{"compound": "iron aluminum silicide (Fe3Al2Si4)", "space_group": "Cmcm", "method": "r2SCAN", "thermal expansion at 300 K (a) [ppm/K]": 4.6, "thermal expansion at 300 K (b) [ppm/K]": 10.2, "thermal expansion at 300 K (c) [ppm/K]": 10.5}
{"compound": "indium telluride (In3Te4)", "space_group": "R-3m", "method": "r2SCAN+rVV10", "thermal expansion at 300 K (a) [ppm/K]": 17.0, "thermal expansion at 300 K (b) [ppm/K]": 17.0, "thermal expansion at 300 K (c) [ppm/K]": 26.0}
{"compound": "silver cadmium indium sulfide (AgCd2InS4)", "space_group": "I-42m", "method": "r2SCAN+rVV10", "thermal expansion at 300 K (a) [ppm/K]": 4.6, "thermal expansion at 300 K (b) [ppm/K]": 4.6, "thermal expansion at 300 K (c) [ppm/K]": 0.1}
{"compound": "ZnTa2O6", "space_group": "Pbcn", "method": "r2SCAN", "thermal expansion at 300 K (a) [ppm/K]": 6.0, "thermal expansion at 300 K (b) [ppm/K]": 4.9, "thermal expansion at 300 K (c) [ppm/K]": 7.3}
{"compound": "zirconium aluminum carbide (Zr2Al4C5)", "space_group": "R-3m", "method": "r2SCAN", "thermal expansion at 300 K (a) [ppm/K]": 4.8, "thermal expansion at 300 K (b) [ppm/K]": 4.8, "thermal expansion at 300 K (c) [ppm/K]": 8.3}
{"compound": "ordered BeTe0.5Se0.5", "space_group": "I-42d", "method": "r2SCAN", "thermal expansion at 300 K (a) [ppm/K]": 7.8, "thermal expansion at 300 K (b) [ppm/K]": 7.8, "thermal expansion at 300 K (c) [ppm/K]": 8.6}
{"compound": "K2NiF4-type Ba2ZrO4", "method": "r2SCAN", "thermal expansion at 300 K (a) [ppm/K]": 9.2, "thermal expansion at 300 K (b) [ppm/K]": 9.2, "thermal expansion at 300 K (c) [ppm/K]": 12.5}
{"compound": "chromium aluminum carbide (Cr2AlC)", "space_group": "R3m", "method": "r2SCAN", "thermal expansion at 300 K (a) [ppm/K]": 9.5, "thermal expansion at 300 K (b) [ppm/K]": 9.5, "thermal expansion at 300 K (c) [ppm/K]": 9.4, "expt.": "Cr2AlC (P63/mmc): linear thermal expansion coefficient 12.8 10⁻⁶/K (powder, in the basal plane, 298 to 1073 K, high-temperature X-ray diffraction), linear thermal expansion coefficient 12.1 10⁻⁶/K (powder, along c, 298 to 1073 K, high-temperature X-ray diffraction)"}
{"compound": "mercury beryllium selenide (HgBeSe2)", "space_group": "I-42d", "method": "r2SCAN", "thermal expansion at 300 K (a) [ppm/K]": 10.0, "thermal expansion at 300 K (b) [ppm/K]": 10.0, "thermal expansion at 300 K (c) [ppm/K]": 6.3}
{"compound": "Be2Ge2AsP3", "space_group": "C2", "method": "r2SCAN", "thermal expansion at 300 K (a) [ppm/K]": 5.7, "thermal expansion at 300 K (b) [ppm/K]": 5.1, "thermal expansion at 300 K (c) [ppm/K]": 5.2}
{"compound": "barium yttrium palladium oxide (BaY2PdO5)", "space_group": "P4/mbm", "method": "r2SCAN", "thermal expansion at 300 K (a) [ppm/K]": 14.7, "thermal expansion at 300 K (b) [ppm/K]": 14.7, "thermal expansion at 300 K (c) [ppm/K]": 6.5}
{"compound": "anti-CdI2-type Ti2O", "space_group": "P-3m1", "method": "r2SCAN", "thermal expansion at 300 K (a) [ppm/K]": 7.5, "thermal expansion at 300 K (b) [ppm/K]": 7.5, "thermal expansion at 300 K (c) [ppm/K]": 8.2}
{"compound": "nevskite (BiSe)", "space_group": "P-3m1", "method": "r2SCAN+rVV10", "thermal expansion at 300 K (a) [ppm/K]": 10.9, "thermal expansion at 300 K (b) [ppm/K]": 10.9, "thermal expansion at 300 K (c) [ppm/K]": 24.0}
{"compound": "CaSi2O5", "space_group": "P-1", "method": "r2SCAN", "thermal expansion at 300 K (a) [ppm/K]": 14.1, "thermal expansion at 300 K (b) [ppm/K]": 4.6, "thermal expansion at 300 K (c) [ppm/K]": 8.1}
{"compound": "Fe2P-type Ni2P", "method": "r2SCAN", "thermal expansion at 300 K (a) [ppm/K]": 8.7, "thermal expansion at 300 K (b) [ppm/K]": 8.7, "thermal expansion at 300 K (c) [ppm/K]": 29.0, "expt.": "linear thermal expansion coefficient 15.05 10⁻⁶/K (300 to 1073 K)"}
{"compound": "wurtz-kesterite Ag2ZnSiS4", "method": "r2SCAN", "thermal expansion at 300 K (a) [ppm/K]": 6.2, "thermal expansion at 300 K (b) [ppm/K]": 3.1, "thermal expansion at 300 K (c) [ppm/K]": 12.9}